According to PET-OMat-S (machine-learned potential), Sr2ZnCd3Ge2Si2 (#5) has a cell volume per atom of 23 Å³ per atom. According to MACE-MPA-0 (machine-learned potential), AlRhNiZn (Imm2) has a cell volume per atom of 13 Å³ per atom. At the PET-OMat-S (machine-learned potential) level, La2PdCu (P4/mmm) shows a cell volume per atom of 25 Å³ per atom. Experimentally, Mg2FeH6 (Fm-3m) has a volume of 7.38 Å³/atom (diffraction). According to LDA, Mg2FeH6 (Fm-3m) has a cell volume per atom of 7 Å³ per atom. When ZnTe (P63mc) is measured, the volume is 27.59 Å³/atom (diffraction). At the PBEsol level, hexagonal ZnTe (#186) shows a cell volume per atom of 28 Å³ per atom. At the r2SCAN+SOC level, Sc6Bi2PS3 (#12) shows a cell volume per atom of 21 Å³ per atom. At the PBEsol level, InGaNAs (Pm) shows a cell volume per atom of 19 Å³ per atom. According to r2SCAN, AgCu (Amm2) has a cell volume per atom of 17 Å³ per atom. At the OFR2 level, IrCu2Al4 (#65) shows a cell volume per atom of 14 Å³ per atom. According to optB88-vdW, NaHTe (#11) has a cell volume per atom of 24 Å³ per atom. According to EAM (force field), Fe2PtPd (P4/mmm) has a cell volume per atom of 13 Å³ per atom. In the lab, unstrained Ca3Cu2Zn2P4 (P-3m1) shows a volume of 18.71 Å³/atom (diffraction). At the HSE06 level, Ca3Cu2Zn2P4 (P-3m1) (-4.5% uniaxial strain along [0001]) shows a cell volume per atom of 18 Å³ per atom. According to LDA, Ti2GeN (R-3m) has a cell volume per atom of 12 Å³ per atom. According to r2SCAN, V2Ir3 (#71) (under 12 GPa) has a cell volume per atom of 13 Å³ per atom. According to PET-OMat-S (machine-learned potential), Sn2Hg3Se2Te3 (#160) has a cell volume per atom of 29 Å³ per atom. Experimentally, BaBr2 (Pnma) has a volume of 33.90 Å³/atom (diffraction). At the MS-B86bl level, fluorite-type BaBr2 (Fm-3m) shows a cell volume per atom of 40 Å³ per atom.